Computed values

Crystal & Space group & Case & Method & Remark & Average volume per atom [A^3/atom] & experimental value \\
\hline
Ti4Cr & I4/m & -1.5% biaxial strain in the (001) plane & HSE & - & 15.7 & - \\
Sn$_2$PtS$_3$Se$_3$ & No. 156 & -2.4% uniaxial strain along [0001] & PET-OMat-S+D3(BJ) (machine-learned potential) & - & 21.6 & - \\
K$_3$ClBr$_2$ & No. 164 & at 0.5 GPa & MS2 & - & 33.6 & - \\
CH$_4$ & No. 217 & - & rVV10 & doubtful: two programs disagree under rVV10 & 8.5 & - \\
Ti$_3$GaC & No. 221 & - & r²SCAN & - & 14.3 & - \\
CoAu$_2$AgIn & No. 156 & - & r²SCAN & - & 18.9 & - \\
InB$_3$P$_3$Sb & No. 160 & - & HSE & - & 16.3 & - \\
BaSe$_2$S & No. 113 & -3% uniaxial strain along [100] & GGA-PBEsol & - & 26.2 & - \\
BaPdCuGa & No. 160 & - & GGA-PBEsol & - & 22.6 & - \\
SrMg$_5$P$_4$ & No. 164 & - & LDA & - & 20.3 & - \\
NbTaMo4 & Cmm2 & - & r²SCAN & - & 16.3 & - \\
Cs2InScS4 & P-3m1 & - & vdW-DF-cx & - & 25.7 & - \\
SnO$_2$ & No. 62 & - & r²SCAN & - & 13.2 & SnO2 (P42/mnm): volume = 11.92 Å³/atom (diffraction) \\
ilmenite-type CaSnO$_3$ & - & -3% uniaxial strain along [11-20] & CAM-B3LYP & - & 13.2 & unstrained CaSnO3 (R-3): volume = 13.29 Å³/atom (diffraction) \\
VRuCoSi$_3$ & No. 160 & at 3 GPa & r²SCAN & - & 13.8 & - \\
LaCdSi & No. 63 & - & AM05 & - & 24.1 & - \\